Simulation summary

Q: What does DFT (r2SCAN) give for a neutral missing W atom (next to 1 Mo and 7 W) in W4Mo3 (space group R3m, #160) (28-atom host supercell)?
A: The density of states within about 0.4 eV of the Fermi level is 0.506 states/eV per atom.

Q: What does DFT (PBEsol) give for a neutral missing Si atom (site 4 of 4) in Co5Ni3Si4 (space group Pm, #6) (24-atom supercell, referenced to the pure elements)?
A: The formation energy is 3.52 eV.

Q: What does DFT (LDA) give for ZnIn4Ga5 (space group P1)?
A: The density of states within about 0.4 eV of the Fermi level is 0.394 states/eV per atom.

Task: estimate the hybrid DFT (HSE06) result for Pb substituting for In in LaAuZn2In (space group I-4m2) (1 in 5).
Answer: substitution energy 0.20 eV

Task: estimate the r2SCAN+SOC result for the (101) PtCuGa4 surface (space group P4/mmm, #123) (d_slab = 6.7 Å).
Answer: theoretical band gap 0.00 eV

Q: What does MS-B86bl give for a Nb substitutional on Sc (next to 8 Sc and 4 Zr) in MgSc4Zr (space group P4/mmm, #123) (1 in every 16 substituted) (remark: doubtful: it includes the strain energy of another functional's geometry)?
A: The substitution energy is 0.40 eV.

Task: estimate the hybrid DFT (HSE06) result for Rb2PbO3 (space group Pnma, #62).
Answer: lattice constant a 6.044 Å, lattice constant b 10.97 Å, lattice constant c 7.414 Å, density 5.758 g/cm³, mean distance to the nearest neighbour 2.334 Å and shortest distance between two atoms 2.019 Å
In the lab, Rb2PbO3 (Pnma) shows a = 5.98, b = 10.8, c = 7.49 Å (diffraction, on the paper's own axes) and a density of 5.84 g/cm³ (single crystal, X-ray density, X-ray diffraction).

Task: estimate the optPBE-vdW result for RhPt4Al5 (space group P4/m, #83) (remark: doubtful: it includes the strain energy of another functional's geometry).
Answer: formation energy -0.93 eV/atom

Q: What does HISS give for the (11-20) BaReF6 surface (space group R-3m, #166) (d_slab = 7.5 Å)?
A: The ionization potential is 7.98 eV.

Q: What does mBEEF give for an As substitutional on S (next to 1 Ag, 2 Cr and 1 Ti) in AgCrTiS4 (space group I212121, #24) (1 in every 16 substituted) (remark: doubtful: it includes the strain energy of another functional's geometry)?
A: The substitution energy is 2.15 eV.

Task: estimate the MACE-MPA-0 (machine-learned potential) result for Ba4C4BrCl (space group C2, #5).
Answer: transverse speed of sound in a polycrystal 1.799 km/s and elastic Debye temperature 199.2 K

Q: What does MS-B86bl give for NaCl-type UN?
A: The density of states within about 0.4 eV of the Fermi level is 1.677 states/eV per atom, the spin polarisation near the Fermi level is 58.10 % and the largest spin moment on one atom is 1.143 μB.
As measured, it has an ordered moment of 0.75 μB (NaCl type, for U, extrapolated to 0 K, neutron diffraction).

Q: What does DFT (PBEsol) give for Ba substituting for Rb in RbO3I (space group R3m) (14.3% Ba)?
A: The theoretical widest gap near the Fermi level is 2.190 eV and the theoretical gap between filled and empty levels is 0.000 eV.
In experiments on undoped RbO3I (R3m), the band gap is 4.0 eV (powder).

Task: estimate the DFT (PBEsol) result for NbCoGe (space group Pnma).
Answer: formation energy -0.55 eV/atom

Task: estimate the hybrid DFT (HSE06) result for a neutral missing Ga atom in ordered Sc0.5Ga0.5N (space group C2/m, #12) (32-atom supercell, referenced to the pure elements) (remark: doubtful: it includes the strain energy of another functional's geometry).
Answer: formation energy 6.85 eV

Q: What does DFT (r2SCAN) give for the (11-20) surface of Ca4PdAu2Ag (space group R-3m) (10.1 Å film)?
A: The surface energy is 0.67 J/m2.

Q: What does PET-OMat-S (machine-learned potential) give for ZrTiNb2N4 (space group P3m1, #156)?
A: The lowest optical phonon at the zone centre (negative if imaginary) is 102.2 cm⁻¹.

Q: What does PET-OMat-S (machine-learned potential) give for Pd5Pt3Te12 (space group Pm)?
A: The transverse speed of sound in a polycrystal is 1.502 km/s and the elastic Debye temperature is 172.0 K.

Q: What does MACE-MPA-0 (machine-learned potential) give for the (110) surface of ZrIrCoZn (space group F-43m) (4.3 Å film)?
A: The surface energy is 1.61 J/m2.

Q: What does DFT (r2SCAN) give for a neutral missing S atom (next to 6 Ti) in ZrTi3C2S2 (space group P3m1, #156) (32-atom supercell, referenced to the pure elements)?
A: The formation energy is 3.98 eV.

Q: What does DFT (LDA) give for a sheet of Si2Te (space group Cmcm) (1 layer)?
A: The work function is 4.20 eV.

Task: estimate the DFT (r2SCAN) result for a neutral missing La atom in La2Ni4GeSi3 (space group P-4m2, #115) (30-atom host supercell).
Answer: density of states within about 0.4 eV of the Fermi level 0.586 states/eV per atom

Task: estimate the vdW-DF3-opt2 result for Ca4GeTe3Se2 (space group P1) (remark: doubtful: it includes the strain energy of another functional's geometry).
Answer: formation energy -1.48 eV/atom

Task: estimate the MACE-MPA-0 (machine-learned potential) result for Ga substituting for Cd (next to 4 S) in Mg2Cd3S4Te (space group I-4m2) (1 in 15).
Answer: substitution energy 0.43 eV